{"formula": "Sr2IrNiO6", "sg": "I4/m, no. 87", "case": "at 12 GPa", "xc": "PBE", "a-axis lattice constant [Å]": 5.407, "unit-cell parameter c [Å]": 7.882, "crystal density [g/cm^3]": 7.527, "average nearest-neighbor distance [Å]": 2.052, "minimum first-shell distance around Ni [Å]": 1.958, "maximum distance from Ni to its first-shell neighbors [Å]": 1.995}
{"formula": "cubic BaZrO3", "case": "at 1.5 GPa", "xc": "PBE", "a-axis lattice constant [Å]": 4.214, "crystal density [g/cm^3]": 6.135, "average nearest-neighbor distance [Å]": 2.282, "minimum first-shell distance around Ba [Å]": 2.980, "maximum distance from Ba to its first-shell neighbors [Å]": 2.980, "volume change [%]": -0.975, "lab value": "BaZrO3 (cubic, Pm-3m) at ambient pressure: a = 4.191 Å, density = 6.26 g/cm³ (theoretical density)"}
{"formula": "V4Ir7Si2", "sg": "Pbam, no. 55", "xc": "PBE", "a-axis lattice constant [Å]": 6.165, "lattice constant b [Å]": 15.51, "unit-cell parameter c [Å]": 3.845}
{"formula": "AuSn4", "sg": "Ccce, no. 68", "case": "-1.2% uniaxial strain along [001]", "xc": "LDA", "a-axis lattice constant [Å]": 6.529, "lattice constant b [Å]": 11.70, "unit-cell parameter c [Å]": 6.318, "crystal density [g/cm^3]": 9.250, "average nearest-neighbor distance [Å]": 2.830, "minimum first-shell distance around Au [Å]": 2.830, "lab value": "AuSn4 (Ccce): a = 6.516 Å (298 K, Bond X-ray diffractometry, on the paper's own axes); unstrained AuSn4 (η, PtSn4 type, Aea2): density = 9.2 g/cm³"}
{"formula": "Ta2TiMoS8", "sg": "Pmm2, no. 25", "case": "-0.5% biaxial strain in the (010) plane", "xc": "r2SCAN+D3(BJ)", "a-axis lattice constant [Å]": 3.256, "lattice constant b [Å]": 12.20, "unit-cell parameter c [Å]": 5.701, "crystal density [g/cm^3]": 5.589, "average nearest-neighbor distance [Å]": 2.430, "minimum first-shell distance around Ta [Å]": 2.447}
{"formula": "HfTi3O8", "sg": "Cmmm, no. 65", "case": "-1% biaxial strain in the (001) plane", "xc": "PBEsol", "a-axis lattice constant [Å]": 6.485, "lattice constant b [Å]": 6.526, "unit-cell parameter c [Å]": 6.067, "crystal density [g/cm^3]": 5.822, "average nearest-neighbor distance [Å]": 1.957, "minimum first-shell distance around Ti [Å]": 1.937}
{"formula": "OsTcO6", "sg": "P4/mmm, no. 123", "case": "at 8 GPa", "xc": "PBEsol", "a-axis lattice constant [Å]": 5.213, "unit-cell parameter c [Å]": 3.680, "crystal density [g/cm^3]": 6.376, "average nearest-neighbor distance [Å]": 1.840, "minimum first-shell distance around Os [Å]": 1.840, "volume change [%]": -3.026}
{"formula": "Pb2SnS2Se", "sg": "Imm2, no. 44", "case": "+1% uniaxial strain along [100]", "xc": "PBEsol", "a-axis lattice constant [Å]": 4.212, "lattice constant b [Å]": 5.919, "unit-cell parameter c [Å]": 12.46, "crystal density [g/cm^3]": 7.229, "average nearest-neighbor distance [Å]": 2.920, "minimum first-shell distance around Pb [Å]": 2.921}
{"formula": "Cu2TlSe2O10", "sg": "C2/m, no. 12", "case": "+3% biaxial strain in the (001) plane", "xc": "PBEsol", "a-axis lattice constant [Å]": 9.741, "lattice constant b [Å]": 6.254, "crystal density [g/cm^3]": 4.715, "average nearest-neighbor distance [Å]": 1.774, "minimum first-shell distance around O [Å]": 1.623, "maximum distance from O to its first-shell neighbors [Å]": 1.874}
{"formula": "TiV2NbO8", "sg": "Pmmm, no. 47", "case": "+1.6% uniaxial strain along [100]", "xc": "PBE", "a-axis lattice constant [Å]": 3.004, "lattice constant b [Å]": 6.543, "unit-cell parameter c [Å]": 6.600, "crystal density [g/cm^3]": 4.745, "average nearest-neighbor distance [Å]": 1.982, "minimum first-shell distance around O [Å]": 1.975}
{"formula": "NaLaZr2O6", "sg": "I-42m", "xc": "PBE", "a-axis lattice constant [Å]": 5.735, "unit-cell parameter c [Å]": 8.389, "crystal density [g/cm^3]": 5.301, "average nearest-neighbor distance [Å]": 2.195, "shortest distance between zirconium and a neighbouring atom [Å]": 2.097}
{"formula": "β-Y2Si2O7", "xc": "PBE", "a-axis lattice constant [Å]": 6.914, "lattice constant b [Å]": 9.063, "unit-cell parameter c [Å]": 4.782, "crystal density [g/cm^3]": 3.920, "average nearest-neighbor distance [Å]": 1.756, "conventional unit-cell parameter β [deg]": 102.0, "lab value": "a = 6.9, b = 8.98, c = 4.72 Å (on the paper's own axes), density = 4.05 g/cm³ (keiviite, monoclinic, thortveitite group)"}
{"formula": "ZnSiN2", "sg": "R3m, no. 160", "case": "+0.5% biaxial strain in the (0001) plane", "xc": "PBE", "a-axis lattice constant [Å]": 3.101, "unit-cell parameter c [Å]": 15.65, "crystal density [g/cm^3]": 4.642, "average nearest-neighbor distance [Å]": 1.794, "minimum first-shell distance around Si [Å]": 1.660, "maximum distance from Si to its first-shell neighbors [Å]": 1.660}
{"formula": "In4Ga3PAs6", "sg": "R3m, no. 160", "case": "-1.5% uniaxial strain along [0001]", "xc": "PBE", "a-axis lattice constant [Å]": 4.236, "unit-cell parameter c [Å]": 71.45, "crystal density [g/cm^3]": 5.154, "average nearest-neighbor distance [Å]": 2.536, "minimum first-shell distance around In [Å]": 2.558, "maximum distance from In to its first-shell neighbors [Å]": 2.655}
{"formula": "Y2Sc3N5", "sg": "R-3m, no. 166", "xc": "PBEsol", "a-axis lattice constant [Å]": 3.275, "unit-cell parameter c [Å]": 40.09, "crystal density [g/cm^3]": 5.120, "average nearest-neighbor distance [Å]": 2.298, "minimum first-shell distance around N [Å]": 2.277, "maximum distance from N to its first-shell neighbors [Å]": 2.372}
{"formula": "Mo3SnS5Se3", "sg": "P3m1", "case": "-2% uniaxial strain along [11-20]", "xc": "PBE+D3(BJ)", "a-axis lattice constant [Å]": 3.305, "unit-cell parameter c [Å]": 24.45, "crystal density [g/cm^3]": 5.848, "average nearest-neighbor distance [Å]": 2.480, "minimum first-shell distance around Se [Å]": 2.523, "maximum distance from Se to its first-shell neighbors [Å]": 2.549}